Calculated properties

Crystal  Symmetry  System  experimental value  Method  Remark  Result
PdAu  -  (11-20) film, about 7 Å thick ({110} on the underlying cubic axes)  -  GGA-PBE  -  calculated energy band gap 0.00 eV
GaAlPSb(11-20) slab  R3m  t_film = 6.2 Å  -  GGA-PBEsol  -  electron work function 5.03 eV
Hf₃CoNiSi₃  Cmc2₁  -  -  DFT-LDA  doubtful: it includes the strain energy of another functional's geometry  formation energy referenced to the Cmcm phases of Hf₃Co₂Si₃ and Hf₃Ni₂Si₃ 2.591 meV/atom
ZrSn₂S₃Se₃  Cm  free-standing 2D crystal, 2-layer stack  -  PBE0@PBE  -  calculated energy band gap 1.75 eV
InAl2GaO6  R3  Mg substituting for In, 1 in 4  -  GGA-PBE  -  lattice parameter a 5.043 Å; c-axis length 13.48 Å; doped-site bond distance d_avg, averaged over the 6 nearest neighbours 2.129 Å; ΔV/V (per-atom volumes) -1.101 %
Nb₂C  Pnma  P_C center, on 1 of 8 sublattice sites  -  GGA-PBEsol  -  substitution energy 0.92 eV
HfSnS₄  P-3m1  Fe_Hf center, on 1 of 4 sublattice sites  -  DFT-LDA  doubtful: it includes the strain energy of another functional's geometry  substitution energy 5.07 eV
CrOCl  -  free-standing 2D crystal  -  HSE  -  E_vac − E_CBM 4.00 eV
RuNi2AgAl4  R-3m  Si substituting for Al (next to 1 Ag, 6 Al, 4 Ni and 3 Ru), 25% Si  -  r²SCAN  -  DOS within ~0.4 eV of E_F 0.320 states/eV per atom
ordered GaTe₀.₅S₀.₅  R3m  free-standing 2D crystal, 1 ML  -  LDA+SOC  doubtful  valence band maximum below the vacuum level 5.33 eV
Fe₃NiB₂(110) slab  Fmm2  t_film = 3.5 Å  -  DFT-LDA  -  DOS within ~0.2 eV of E_F 0.724 states/eV per atom; spin polarization near the Fermi level -25.96 %; maximum spin magnetic moment on a single atom 2.249 Bohr magnetons
VO2  -  (100) film, about 11 Å thick, with Se for the outermost O  -  HSE06+D3(BJ)-ATM  -  magnetic moment 0.38 Bohr magnetons per atom
ordered GaAs₀.₆Sb₀.₄(010) slab  Cm  t_film = 8.4 Å  GaAs0.6Sb0.4 (alloy, F-43m): band gap = 0.95 eV (298 K, E0 transition; flash-evaporated films and bulk samples, optical measurement)  GGA-PBE  -  calculated lowest direct bandgap 1.011 eV
CrSiTe₃  R-3  Fe_Si center, on 1 of 6 sublattice sites  -  rev-vdW-DF2  -  lattice parameter a 6.871 Å; c-axis length 19.21 Å; doped-site bond distance d_avg, averaged over the 4 nearest neighbours 2.511 Å; ΔV/V (per-atom volumes) -4.254 %
2H-TaS₂  -  -  formation enthalpy = -1.223 eV/atom (powder, Kubaschewski's thermochemical tables)  DFT-LDA  doubtful: it includes the strain energy of another functional's geometry  ΔH_f -1.23 eV/atom
Cd3Zn3S4Se2  P3m1  Al substituting for Zn (next to 4 S), 1 in 9  -  GGA-PBE  doubtful: the moment doesn't fit the electron count, so bands are partly filled on this k-mesh  total spin magnetic moment of the cell 0.523 Bohr magnetons; maximum spin magnetic moment on a single atom 0.029 Bohr magnetons